DFT results

When tetragonal lanthanum dicarbide (space group I4/mmm, no. 139) is calculated with DFT-PBE, the lattice parameter along the a axis is 3.950 angstrom and the lattice parameter c is 6.575 angstrom. When LaC2 (I4/mmm) is measured, a = 3.934, c = 6.572 Å (CaC2 type, 297 K, neutron diffraction). When LiInS2 (lithium indium sulfide) (space group Pna21, no. 33) is calculated with BEEF-vdW, the lattice parameter along the a axis is 6.998 angstrom, the cell parameter along the b axis is 8.149 angstrom and the lattice parameter c is 6.598 angstrom. As measured, LiInS2 (Pna21) has a = 6.874, b = 8.033, c = 6.462 Å (orthorhombic wurtzite-type (beta-NaFeO2 type), Pna21 setting, X-ray diffraction, on the paper's own axes). We ran rVV10 on Ta3N5 (tantalum(V) nitride) (space group Cmcm, no. 63) and found that its lattice parameter along the a axis is 3.912 angstrom, its cell parameter along the b axis is 10.391 angstrom and its lattice parameter c is 10.425 angstrom. In experiments on Ta3N5 (Cmcm), a = 3.886, b = 10.212, c = 10.262 Å (diffraction, on the paper's own axes). When CoGa3 (space group P42/mnm) is calculated with revTPSS, the lattice parameter along the a axis is 6.164 angstrom and the lattice parameter c is 6.331 angstrom. As measured, CoGa3 (P42/mnm) has a = 6.23, c = 6.431 Å. When 3R-ZrCl2 (space group R3m) is calculated with vdW-DF-cx, the lattice parameter along the a axis is 3.365 angstrom and the lattice parameter c is 19.518 angstrom. As measured, it has a = 3.382, c = 19.38 Å (diffraction). When cubic zirconium tungstate (space group P213, no. 198) is calculated with BLYP, the lattice parameter along the a axis is 9.360 angstrom. Measurements on it find a = 9.155 Å (302 K, diffraction). When sanmartinite (zinc tungstate) is calculated with HSEsol, the lattice parameter along the a axis is 4.649 angstrom, the cell parameter along the b axis is 5.678 angstrom, the lattice parameter c is 4.875 angstrom and the lattice parameter β is 90.61 degrees. Experiment gives it a = 4.68, b = 5.712, c = 4.933 Å (wolframite, powder x-ray diffraction, on the paper's own axes). When H-phase Ti2CS is calculated with PBE0, the lattice parameter along the a axis is 3.176 angstrom and the lattice parameter c is 11.165 angstrom. In the lab, it shows a = 3.205, c = 11.19 Å (300 K, powder XRD). We ran DFT-PBEsol on Tl3CuNb2Se12 (space group P21/c, no. 14) and found that its lattice parameter along the a axis is 9.537 angstrom, its cell parameter along the b axis is 13.186 angstrom and its lattice parameter c is 16.735 angstrom. We ran rVV10 on MnP-type PtGe (space group Pnma) and found that its lattice parameter along the a axis is 5.918 angstrom, its cell parameter along the b axis is 3.794 angstrom and its lattice parameter c is 6.253 angstrom. Experimentally, PtGe (Pnma) has a = 5.75, b = 3.72, c = 6.11 Å (powder, X-ray diffraction, on the paper's own axes). We ran LAK on tetragonal CsPb2Br5 and found that its lattice parameter along the a axis is 8.712 angstrom and its lattice parameter c is 15.224 angstrom. In experiments on CsPb2Br5 (I4/mcm), a = 8.476, c = 15.197 Å (powder XRD). We ran BLYP on L21 Ni2ZrAl and found that its lattice parameter along the a axis is 6.203 angstrom. In the lab, it shows a = 6.123 Å (Cu2MnAl type). We ran revTPSS on CaWO4 (space group I41/a) and found that its lattice parameter along the a axis is 5.257 angstrom and its lattice parameter c is 11.341 angstrom. Measurements on it find a = 5.25, c = 11.39 Å (scheelite). We ran vdW-DF3-opt2 on HfAu3 (space group Pmmn, no. 59) and found that its lattice parameter along the a axis is 4.813 angstrom, its cell parameter along the b axis is 6.059 angstrom and its lattice parameter c is 4.912 angstrom. We ran revPBE on Th3P4-type La3S4 and found that its lattice parameter along the a axis is 8.807 angstrom. When it is measured, a = 8.7 Å (diffraction). When dhcp lanthanum (space group P63/mmc, no. 194) is calculated with revTPSS, the lattice parameter along the a axis is 3.710 angstrom and the lattice parameter c is 11.872 angstrom. As measured, it has a = 3.76, c = 12.143 Å (α (hcp')). When orthorhombic germanium monosulfide (space group Pnma, no. 62) is calculated with BEEF-vdW, the lattice parameter along the a axis is 11.127 angstrom, the cell parameter along the b axis is 3.666 angstrom and the lattice parameter c is 4.607 angstrom. In experiments on it, a = 10.481, b = 3.646, c = 4.299 Å (diffraction, on the paper's own axes). When Ti2InC MAX phase is calculated with r2SCAN+D4, the lattice parameter along the a axis is 3.125 angstrom and the lattice parameter c is 14.098 angstrom. When it is measured, a = 3.133, c = 14.1 Å (211 MAX phase, hexagonal, powder, 300 K, synchrotron XRD). We ran hybrid DFT (HSE06) on orthorhombic strontium hydride and found that its lattice parameter along the a axis is 6.347 angstrom, its cell parameter along the b axis is 3.843 angstrom and its lattice parameter c is 7.296 angstrom. Experimentally, it has a = 6.382, b = 3.874, c = 7.322 Å (powder X-ray diffraction, on the paper's own axes). We ran rev-vdW-DF2 on AlB2-type lutetium diboride (space group P6/mmm, no. 191) and found that its lattice parameter along the a axis is 3.224 angstrom and its lattice parameter c is 3.687 angstrom. In experiments on it, a = 3.246, c = 3.704 Å (hexagonal). When galenobismutite (PbBi2S4) is calculated with r2SCAN0 (remark: it relaxed far from the starting structure), the lattice parameter along the a axis is 12.205 angstrom, the cell parameter along the b axis is 4.033 angstrom and the lattice parameter c is 14.707 angstrom. Experimentally, it has a = 11.79, b = 14.59, c = 4.1 Å (orthorhombic galenobismutite, Pnam, Pnam setting, X-ray diffraction, on the paper's own axes). When tistarite (titanium sesquioxide) is calculated with DFT-PBEsol, the lattice parameter along the a axis is 5.042 angstrom and the lattice parameter c is 13.859 angstrom. In the lab, it shows a = 5.14, c = 13.58 Å (D5_1 type (corundum)). We ran r2SCAN+D4 on C15 ScIr2 (space group Fd-3m) and found that its lattice parameter along the a axis is 7.339 angstrom. Experimentally, it has a = 7.347 Å (C15). When K2Mn(SO4)2·2H2O (space group P-1, no. 2) is calculated with r2SCAN+rVV10, the lattice parameter along the a axis is 6.473 angstrom, the cell parameter along the b axis is 7.194 angstrom, the lattice parameter c is 10.622 angstrom, the lattice angle α is 72.60 degrees, the lattice parameter β is 74.23 degrees and the interaxial angle gamma is 70.49 degrees. When cubic Laves phase CePt2 is calculated with rVV10, the lattice parameter along the a axis is 7.848 angstrom. As measured, it has a = 7.71 Å (Cu2Mg type (C15)). We ran DFT-PBEsol on PbBiO2Cl (space group Cmcm) and found that its lattice parameter along the a axis is 5.614 angstrom, its cell parameter along the b axis is 12.264 angstrom and its lattice parameter c is 5.567 angstrom. When it is measured, a = 5.627, b = 12.425, c = 5.575 Å (diffraction, on the paper's own axes). We ran r2SCAN+D3 on Tl2Te (dithallium telluride) (space group C2/c, no. 15) and found that its lattice parameter along the a axis is 15.839 angstrom, its cell parameter along the b axis is 9.030 angstrom, its lattice parameter c is 31.441 angstrom and its lattice parameter β is 100.45 degrees. When RbInS2 (space group C2/c, no. 15) is calculated with r2SCAN+D4, the lattice parameter along the a axis is 11.123 angstrom, the cell parameter along the b axis is 11.123 angstrom, the lattice parameter c is 15.641 angstrom and the lattice parameter β is 100.36 degrees. In experiments on RbInS2 (C2/c), a = 11.065, b = 11.064, c = 15.58 Å (single crystal, 153 K, single-crystal X-ray diffraction, on the paper's own axes). We ran B3LYP on Na2CdGe2Se6 (space group Cc) (remark: it relaxed far from the starting structure) and found that its lattice parameter along the a axis is 8.011 angstrom, its cell parameter along the b axis is 13.614 angstrom, its lattice parameter c is 12.702 angstrom and its lattice parameter β is 101.06 degrees. We ran r2SCANh on argyrodite-type Ag8SiS6 (space group Pna21, no. 33) and found that its lattice parameter along the a axis is 15.090 angstrom, its cell parameter along the b axis is 7.470 angstrom and its lattice parameter c is 10.581 angstrom. As measured, it has a = 15.024, b = 7.428, c = 10.533 Å (diffraction, on the paper's own axes). We ran HSE06+D3 on Ru2TiGe (space group Fm-3m) and found that its lattice parameter along the a axis is 5.939 angstrom. As measured, it has a = 6.034 Å (polycrystal, 300 K, powder X-ray diffraction). When BeTe (beryllium telluride) (space group F-43m, no. 216) is calculated with OFR2, the lattice parameter along the a axis is 5.639 angstrom. In the lab, BeTe (F-43m) shows a = 5.622 Å.